Calculated properties

PtZrP₂Br₂ [Pm, monoclinic] by rev-vdW-DF2 -> volume 22 Å³/atom
rock salt vanadium(IV) carbide [Fm-3m, cubic], +2% biaxial strain parallel to (001) by DFT (PBEsol) -> volume 9 Å³/atom; vs measured: unstrained VC (Fm-3m): volume = 9.14 Å³/atom (diffraction)
Sn₂Ge₅Si [P3m1, trigonal], -1.6% biaxial strain parallel to (0001) by SevenNet-l3i5 (machine-learned potential) -> volume 26 Å³/atom
SnO2 [C2/c] by r2SCAN meta-GGA -> volume 16 Å³/atom; vs measured: SnO2 (P42/mnm): volume = 11.91 Å³/atom (diffraction)
IrCuAl₆ intermetallic [P-6m2, hexagonal], under an applied pressure of 6 GPa by PET-OMat-S (machine-learned potential) -> volume 15 Å³/atom
zinc blende SiGe [F-43m, cubic] by DFT (PBEsol) -> volume 21 Å³/atom
rock-salt ScSe [Fm-3m], +2.4% uniaxial strain along [111] by WC -> volume 20 Å³/atom; vs measured: unstrained ScSe (Fm-3m): volume = 20.09 Å³/atom (diffraction)
B2 RuZr by DFT (PBEsol) -> volume 17 Å³/atom; vs measured: volume = 17.16 Å³/atom (diffraction)
Pd₂In₃Al intermetallic [Cmmm, orthorhombic] by DFT (PBEsol) -> volume 20 Å³/atom
Au₃Cu₄ intermetallic [Imm2, orthorhombic], -2% biaxial strain parallel to (001) by PET-OMAD-S (machine-learned potential) -> volume 14 Å³/atom
W₄SeS₇ [R3m, rhombohedral] by DFT-LDA -> volume 18 Å³/atom
In₂Na₂GeS₆ [Cc, monoclinic], uniaxially strained by -1.6% along [001] by DFT (PBEsol) -> volume 25 Å³/atom; vs measured: unstrained In2Na2GeS6 (Cc): volume = 25.07 Å³/atom (293 K, diffraction)
shandite SnInCo₃S₂, +3% biaxial strain parallel to (11-20) by PET-OMat-S (machine-learned potential) -> volume 16 Å³/atom
Li9Ge4 [P63/mmc] by DFT (PBE) -> volume 16 Å³/atom; vs measured: Li9Ge4 (Cmcm): volume = 16.61 Å³/atom (diffraction)
trigonal lithium metaniobate by PET-OMAD-S (machine-learned potential) -> volume 11 Å³/atom; vs measured: volume = 10.55 Å³/atom (diffraction)
barium calcium hafnium oxide (BaCaHf₂O₆) [Pmm2, orthorhombic], under an applied pressure of 4 GPa by DFT (PBEsol) -> volume 14 Å³/atom
Sb₃GaAs₄ [P3m1, trigonal] by PET-MAD-S 1.6 (machine-learned potential) -> volume 29 Å³/atom
zinc metagermanate ilmenite by DFT (PBE) -> volume 10 Å³/atom
Sc2GaN3 [P-3m1], +1.2% biaxial strain in the (0001) plane by r2SCAN meta-GGA -> volume 11 Å³/atom
lanthanum titanium oxide (La₂TiO₅) [Pnma, orthorhombic], uniaxially strained by +2.4% along [100] by DFT (PBEsol) -> volume 15 Å³/atom; vs measured: unstrained La2TiO5 (Pnma): volume = 15.47 Å³/atom (diffraction)
tantalum molybdenum tin sulfide (TaMoSn₂S₈) [Pmm2, orthorhombic] by r2SCAN+D3(BJ) -> volume 21 Å³/atom
beta-BiI [C2/m] by r2SCAN+D3(BJ) -> volume 41 Å³/atom; vs measured: volume = 39.78 Å³/atom (diffraction)
CsCl-type RuSi [Pm-3m], -3% uniaxial strain along [110] by r2SCAN meta-GGA -> volume 12 Å³/atom
cubic strontium difluoride [Fm-3m, cubic] by PBE+D3(BJ) -> volume 16 Å³/atom; vs measured: volume = 16.26 Å³/atom (diffraction)
scandium indium nitride (ScInN₂) [P3m1, trigonal] by DFT (PBEsol) -> volume 15 Å³/atom
SnC₂O₆ [C222, orthorhombic] by RPBE -> volume 13 Å³/atom
AlIn₇P₆As₂ [Pm, monoclinic] by DFT-LDA -> volume 25 Å³/atom
KAsTe₂ [P4/mbm, tetragonal] by r2SCAN meta-GGA -> volume 34 Å³/atom
TiTaAgCu₂ intermetallic [I4mm, tetragonal] by EAM (force field) -> volume 15 Å³/atom
YI₃ (yttrium triiodide) [P-31m, trigonal] by PET-OMat-S+D3(BJ) (machine-learned potential) -> volume 42 Å³/atom; vs measured: YI3 (R-3): volume = 42.23 Å³/atom (293 K, diffraction)
In₄Se₃S [P3m1, trigonal], +1% biaxial strain parallel to (0001) by PBE+D3(BJ) -> volume 29 Å³/atom
BiCrO₃ (bismuth chromite) [P4mm, tetragonal], under an applied pressure of 6 GPa by SevenNet-0 (machine-learned potential) -> volume 12 Å³/atom; vs measured: BiCrO3 (C2/c) at ambient pressure: volume = 11.77 Å³/atom (80 K, diffraction)